Calculated properties

r²SCAN run on Sc4TiN5 (I4/m) finished: volume = 10.9 A^3/atom
r²SCAN+U run on ZnNi17O18(SeO3)2 (R-3m) finished: volume = 10.4 A^3/atom
r²SCAN run on YCu6Si2 (P4/mmm) finished: volume = 13.8 A^3/atom
r²SCAN run on LiWSbO6 (Pbcn) finished: volume = 11.1 A^3/atom
HSE06 run on K2SrAs6 (Pa-3) finished: volume = 30.3 A^3/atom
r²SCAN+rVV10 run on Cs2In2Sb2I (Immm) finished: volume = 40.6 A^3/atom
LDA run on Hf2RhIr (Cmcm) finished: volume = 17.1 A^3/atom
r²SCAN+rVV10 run on Al35Si2Sb35 (P31m) finished: volume = 29.0 A^3/atom
r²SCAN run on CuBO2 (I-4m2) finished: volume = 8.5 A^3/atom
r²SCAN+rVV10 run on ordered Hg0.5Cd0.5Te (P-4m2) finished: volume = 34.7 A^3/atom
r²SCAN run on Pt3B2S6 (P6/m) finished: volume = 23.5 A^3/atom
r²SCAN run on LiBO2 (R-3m) finished: volume = 10.2 A^3/atom [measured: LiBO2 (P21/c): volume = 9.26 Å³/atom (diffraction)]
r²SCAN run on LiTi6N7 (R-3) finished: volume = 9.3 A^3/atom
r²SCAN+rVV10 run on Na2H (Ibam) finished: volume = 26.6 A^3/atom
r²SCAN+rVV10 run on LuPtP (F-43m) finished: volume = 18.7 A^3/atom
r²SCAN run on CsSb3O8 (P-3m1) finished: volume = 18.7 A^3/atom
r²SCAN run on Sc3SeS3 (I4132) finished: volume = 21.1 A^3/atom
r²SCAN+rVV10 run on MoTe3O9 (R-3) finished: volume = 14.0 A^3/atom
r²SCAN run on TaAlSi (Fdd2) finished: volume = 15.3 A^3/atom
r²SCAN run on chalcopyrite ZnGeP2 finished: volume = 19.9 A^3/atom [measured: volume = 20.05 Å³/atom (diffraction)]
r²SCAN run on YMg2Si2 (P4/mmm) finished: volume = 20.1 A^3/atom
HSE06 run on ordered Hg0.5Zn0.5SiP2 (I-4) finished: volume = 20.1 A^3/atom
GGA-PBEsol run on Be12BC5 (P-3m1) finished: volume = 6.8 A^3/atom
r²SCAN run on ScTiNi2 (P4/mmm) finished: volume = 14.6 A^3/atom
HSEsol run on MgSeO4 (Imma) finished: volume = 11.2 A^3/atom
r²SCAN run on Na5(CN2)2(N3) (I4/mmm) finished: volume = 13.0 A^3/atom
r²SCAN run on Hf3NbN4 (Pm-3m) finished: volume = 11.4 A^3/atom
r²SCAN+rVV10 run on Sn2SbTe2 (R3m) finished: volume = 31.9 A^3/atom
vdW-DF-cx run on Sb5Te4 (P-3m1) finished: volume = 31.1 A^3/atom
revTPSS run on AgAl5 (R-3m) finished: volume = 16.1 A^3/atom
HSE06 run on Al5AsP4 (I-4) finished: volume = 21.0 A^3/atom
r²SCAN run on PrNiZnAl3 (P-6m2) finished: volume = 17.4 A^3/atom